Calculated properties

Crystal & Symmetry & Method & Result & experimental value \\
\hline
ZnAuNi$_{6}$N$_{2}$ & Fm-3m & r²SCAN & Fermi-level DOS projected onto Ni 3d orbitals (per eV per Ni atom) 1.06; Fermi-level DOS projected onto Au 5d orbitals (per eV per Au atom) 0.088; Fermi-level DOS projected onto Zn 3d orbitals (per eV per Zn atom) 0.003; Fermi-level DOS projected onto N 2p orbitals (per eV per N atom) 0.44 & - \\
CaNiPt3B & Cmmm & r²SCAN & Fermi-level DOS including spin-orbit effects 0.47 per eV per atom; cohesive energy including spin-orbit coupling 5.33 eV/atom & - \\
K$_{2}$MnSe$_{2}$O$_{6}$ & R-3m & r²SCAN+U & cell volume per atom 15.5 Å^3/atom & volume 15.45 Å³/atom (diffraction) \\
Au$_{2}$MgLu & Fm-3m & r²SCAN & computed E$_{g}$^SOC 0.00 eV & - \\
lithium calcium nickel fluoride (Li$_{2}$CaNiF$_{6}$) & R3 & r²SCAN+U & spontaneous magnetization 0.21 T & - \\
BeNa$_{6}$S$_{4}$ & P6$_{3}$mc & HSE & computed energy gap 3.47 eV & - \\
epsilon-iron monosilicide & - & r²SCAN & logarithmic derivative of the magnetic moment with respect to volume 2.72; inverse volume compressibility 196 GPa & bulk modulus 184.7 GPa (B20, powder, 300 K, X-ray diffraction in diamond anvil cell) \\
AlRhNb$_{6}$ & Pm-3 & r²SCAN & bulk modulus B 190 GPa & - \\
WTa$_{2}$Te$_{6}$ & C2/m & r²SCAN+rVV10 & reflectance (λ = 450 nm) 40 %; reflectance (λ = 550 nm) 40 %; reflectance (λ = 633 nm) 39 %; reflectance (λ = 650 nm) 39 % & - \\
ZnPt$_{4}$Y & F-43m & r²SCAN & minimum Pt–Pt interatomic distance 2.64 Å; shortest Pt–Zn distance 3.11 Å; shortest Y–Pt distance 3.11 Å & - \\
Ir$_{5}$NbMg$_{2}$B$_{2}$ & P4/mbm & r²SCAN & DOS(E$_{F}$) 0.28 per eV per atom & - \\
PaLa$_{3}$Rb$_{3}$S$_{8}$ & R-3m & r²SCAN+rVV10 & cell volume per atom 31.9 Å^3/atom & - \\